Computed values

| crystal | space group | method | volume [Å³ per atom] | experiment |
|---|---|---|---|---|
| PbZr₂Sr₂BaO₉ | P3m1, No. 156 | HSE06 | 14.6 | - |
| ZnY₂Ge | C2/m, No. 12 | HSE06 | 22.5 | - |
| Ba3Bi2S8 | P-3m1 | MS1 | 30.8 | - |
| CaSnTeO6 | P312 | r²SCAN | 13.5 | - |
| PdV | Pnma, No. 62 | MEAM (force field) | 14.3 | - |
| Be₂SbN₃ | Cmc2₁, No. 36 | r²SCANh | 9.6 | - |
| Ga₂Zn₂Hf | Cmcm, No. 63 | PET-OMat-S (machine-learned potential) | 16.6 | - |
| SrI₂ | Pbca, No. 61 | PET-OMat-S+D3(BJ) (machine-learned potential) | 40.7 | volume 41.18 Å³/atom (diffraction) |
| Pd2Cu7 | P-31m | PBEsol | 12.2 | - |
| InAu | Cmcm, No. 63 | PET-OMat-S (machine-learned potential) | 21.8 | - |
| Sc₂Y₂As₂BiSb | Pm, No. 6 | HSE06 | 25.2 | - |
| TiRh₃ | Pmmn, No. 59 | r²SCAN | 14.1 | TiRh3 (Pm-3m): volume 13.96 Å³/atom (diffraction) |